DFT results

Task: estimate the r²SCAN result for LuCuIn intermetallic (P$\bar{6}$2m, hexagonal).
Answer: ρλ along the worst axis 41.6 ×10⁻¹⁶ Ω m²

Q: What does r²SCAN give for the cesium silver magnesium fluoride Cs$_{2}$AgMg$_{2}$F$_{7}$ (I4/mmm, tetragonal)?
A: The zz component of the Mg electric-field-gradient tensor in its principal axis system is -1.16 ×10²¹ V/m², the asymmetry parameter of the electric field gradient at Mg is 0.00, the absolute value of eQV_zz/h at the magnesium nucleus is 5.59 MHz and the highest Mg NQR frequency is 1.68 MHz.

Task: estimate the r²SCAN result for MgZr$_{4}$Rh$_{5}$ intermetallic (P4/mmm, tetragonal) (remark: metallic, and in good metals electrons carry most of the heat).
Answer: K/μ 4.97, speed of sound (longitudinal) 4.77 km/s, transverse elastic wave velocity v$_{t}$ 1.90 km/s, mean acoustic wave velocity 2.15 km/s, T$_{Debye}$ 248 K and minimum phonon thermal conductivity 0.72 W/(m·K)

In experiments on Cr2Te3 (P-31c), the net moment is 0.8 μB/atom (from magnetisation measurements).
Task: estimate the r²SCAN result for the chromium telluride Cr$_{2}$Te$_{3}$ (P$\bar{3}$1c, trigonal).
Answer: magnetization 0.55 T and P(E$_{F}$) 77 %

Q: What does r²SCAN give for TiV$_{3}$ intermetallic (Cmcm, orthorhombic)?
A: The formation energy per atom is 0.03 eV atom⁻¹.

Task: estimate the r²SCAN result for La$_{2}$YRh$_{2}$ intermetallic (P4/mbm, tetragonal).
Answer: unscreened Drude plasma frequency ħω_p 2.63 eV, lowest of the three principal unscreened plasma energies 2.51 eV, position of the lowest plasmon resonance 10.54 eV, solar absorptance of an opaque sample 41 %, luminous transmittance of a 10 nm thick film 17 % and hyperbolic spectral bandwidth Δ(ħω) 0.00 eV

Q: What does r2SCAN+U give for KCu₂UBr₈ (P-1, triclinic)?
A: The absolute value of the spin moment μ$_{S}$ at the Cu site (SOC included) is 0.28 Bohr magnetons, the absolute value of the spin moment μ$_{S}$ at the U site (SOC included) is 1.82 Bohr magnetons and the spin contribution to the total magnetic moment with SOC is 0.91 μB per formula unit.

Q: What does r2SCAN+rVV10 give for Rb2ReBr2Cl4 (I4/mmm)?
A: The average electron effective mass is 2.60 m_e.

Task: estimate the r²SCAN result for Hf2Fe2Ir2GaAl (P-4m2).
Answer: first-order pressure coefficient of the electronic gap 3.6 meV/GPa, computed change in band gap per unit volumetric strain -0.78 eV, computed dE_g^dir/d ln V -0.76 eV and bulk modulus under hydrostatic loading 216 GPa

Q: What does r2SCAN+U give for the calcium copper magnesium fluoride CaCuMgF$_{6}$ (C2/c, monoclinic)?
A: The absolute value of eQV_zz/h at the copper nucleus is 161 MHz, the highest Cu NQR frequency is 80.7 MHz, the zz component of the Mg electric-field-gradient tensor in its principal axis system is -0.62 ×10²¹ V/m², the asymmetry parameter of the electric field gradient at Mg is 0.59, the absolute value of eQV_zz/h at the magnesium nucleus is 3.01 MHz and the highest Mg NQR frequency is 0.851 MHz.

Task: estimate the r²SCAN result for Ca6In5Al (Cmmm).
Answer: ε$_{2}$ at 3 eV excluding the intraband (Drude) term 8.3 and ε$_{2}$ at 5 eV excluding the intraband (Drude) term 5.3

Task: estimate the r²SCAN result for Ba$_{2}$Pd intermetallic (Pnma, orthorhombic).
Answer: unscreened Drude plasma frequency ħω_p 2.17 eV, lowest of the three principal unscreened plasma energies 1.54 eV, position of the lowest plasmon resonance 8.10 eV, solar absorptance of an opaque sample 50 %, luminous transmittance of a 10 nm thick film 44 % and hyperbolic spectral bandwidth Δ(ħω) 0.00 eV